Simulation summary

1. SrV2P2O8F2 [No. 1]: Boltzmann equation in r2SCAN+U (remark: without scattering by spins) ratio of maximum to minimum directional lattice thermal conductivity at 300 K from the Boltzmann transport equation with r2SCAN+U 1.45, smallest principal value of the lattice thermal conductivity tensor at 300 K from the Boltzmann transport equation with r²SCAN+U 2.38 W/(m·K), mean phonon thermal conductivity κ_ph at 300 K calculated using r2SCAN with a Hubbard U correction 2.92 W/(m·K)
2. InCu2Tb [No. 225]: r2SCAN+rVV10 V/N 17.6 Å³ per atom [expt.: volume = 18.10 Å³/atom (diffraction)]
3. SrSnBr4 [C2/m]: HSE computed band-gap energy 3.31 eV
4. ordered Mg0.2Cd0.8O [No. 82]: r2SCAN+rVV10 V/N 15.1 Å³ per atom
5. GdNa2KBr6 [No. 146]: r2SCAN+rVV10, with HSE06's ε∞ static dielectric constant ε_0 6.0
6. chalcopyrite InCuTe2: strained cells' levels (r2SCAN, without spin-orbit coupling) deformation potential constant E_1 for electrons 6.0 eV
7. double perovskite UMgSr2O6: HSE computed smallest direct band-gap energy E_g,dir 4.04 eV
8. LaWBO6 [P21]: HSE V/N 12.8 Å³ per atom
9. Y3Sr2Te6(131) surface [No. 12]: r2SCAN+rVV10 surface energy σ 0.49 J m-2
10. ordered Mg0.25Zn0.75O [No. 31]: DD-r2SCANH with spin-orbit coupling computed band-gap energy 4.37 eV [expt.: Mg0.25Zn0.75O (alloy, P63mc): band gap = 3.83 eV (film, optical absorption)]
11. ordered In0.75Ga0.25N(111) surface [No. 8]: r²SCAN (remark: may be polar) surface energy σ 1.62 J m-2
12. Nd5CuBi3 [P63/mcm], (10-10) surface: r2SCAN+rVV10 surface energy σ 0.94 J m-2
13. AlPtSc(10-13) surface [No. 194]: r²SCAN work function Φ 3.58 eV
14. LaIrO5 [P-1]: r²SCAN (remark: the magnetic order is undecided) net spin moment 0.00 μ_B/atom
15. Y6Ca2BaO12 [No. 174]: r²SCAN calculated density 5.14 g cm⁻³, energy above the lowest-energy combination of other phases 39 meV atom⁻¹, cohesive energy 6.71 eV/atom
16. GaMgAgSe3 [No. 8]: r²SCAN κ_ph,a (300 K, r2SCAN BTE) 1.50 W/(m·K), lattice contribution to the thermal conductivity along b at 300 K (Boltzmann transport, r2SCAN meta-GGA) 2.28 W/(m·K), lattice thermal conductivity along the c axis at 300 K (BTE, r2SCAN) 1.55 W/(m·K), phonon mean free path at 50% cumulative lattice thermal conductivity at 300 K (BTE, r2SCAN) 40.6 nm, isotropic average of the lattice thermal conductivity tensor at 300 K without isotopic disorder (phonon Boltzmann equation, r2SCAN meta-GGA) 1.82 W/(m·K), Γ_4ph/Γ_total of heat-carrying phonons at 300 K (r2SCAN, BTE) 29.7 %
17. monoclinic In2Ge2O7: r²SCAN V/N 13.0 Å³ per atom [expt.: volume = 12.54 Å³/atom (diffraction)]
18. VTi3C4 [No. 166]: r2SCAN, for the best-conducting or the mean polarisation (remark: above a zero of ε1 at 1.05 eV that is too damped to count) lowest plasmon energy for the most conductive or the average polarisation 12.20 eV
19. Cd4BeS5 [I-4]: Boltzmann equation in the hybrid HSE06 relative coherence contribution to the lattice thermal conductivity at 300 K (BTE, HSE06) 1.40 %, HSE06 Boltzmann-transport lattice thermal conductivity anisotropy (highest/lowest direction) at 300 K 1.18, phonon thermal conductivity κ_ph in the direction where it is lowest, from the Boltzmann equation with HSE06 at 300 K 5.95 W/(m·K), phonon ⟨Γ/ω⟩ at 300 K (HSE06, BTE) 1.10 %, κ_l,avg (HSE06, T = 300 K) 6.68 W/(m·K)
20. ordered Mg0.125Hg0.875O [No. 156]: HSE calculated density 9.64 g cm⁻³, energy above the lowest-energy combination of other phases 167 meV atom⁻¹
21. Pr3Ca3Si4 [No. 38]: r²SCAN intrinsic resistivity at 300 K 123.8 micro-ohm cm
22. ScS2 [Immm]: r²SCAN V/N 19.4 Å³ per atom
23. Sn2Zn2SbP3 [No. 5]: r²SCAN computed Kane energy at the minimum direct band gap 3.26 eV
24. GaZn2Ti3(131) surface [No. 65]: GGA-PBEsol work function Φ 4.40 eV
25. Al6Co(100) surface [No. 63], nonmagnetic calculation: GGA-PBEsol work function Φ 4.23 eV
26. KC2O2N5(101) surface [No. 2]: r²SCAN surface energy σ 0.14 J m-2
27. Na4HgIn3 [P-4m2]: the Boltzmann equation for a metal (on r2SCAN's electron-phonon coupling, with PBEsol's spin-orbit correction) electronic mean free path ℓ at T = 300 K from r²SCAN, with any spin–orbit coupling correction included 10.1 nm, intrinsic (phonon-limited) resistivity ρ at 300 K 28.65 micro-ohm cm, electrical resistivity of a square nanowire 8 nm wide at 300 K (r2SCAN, with any SOC correction) 53.2 micro-ohm cm, τ_Drude (300 K, r2SCAN, SOC-corrected where applicable) 12.1 fs, maximum-to-minimum directional resistivity ratio from r2SCAN with any spin-orbit coupling correction 1.31, phonon-limited resistivity at 300 K along the most conductive direction (r2SCAN, with any spin-orbit correction) 26.36 micro-ohm cm
28. K2Te [Fm-3m]: HSE computed smallest direct band-gap energy E_g,dir 3.05 eV
29. Cu2BeGeTe4 [I-4], (110) surface: r²SCAN (remark: may be polar) surface energy σ 0.45 J m-2
30. beta-Ga2Se3: HSE06 with spin-orbit coupling where it matters, over all directions conduction-band effective mass 0.19 m₀
31. ThSe [P4/nmm], (110) surface: r²SCAN work function Φ 2.34 eV
32. ordered Sc0.5In0.5N [No. 26]: PBEsol, with HSE06's band energies magnitude of the thermoelectric power α for electron doping of 10¹⁸ cm⁻³ within that model 320 μV/K, DOS effective mass m*_d of electrons with HSE06 band energies 0.35 m₀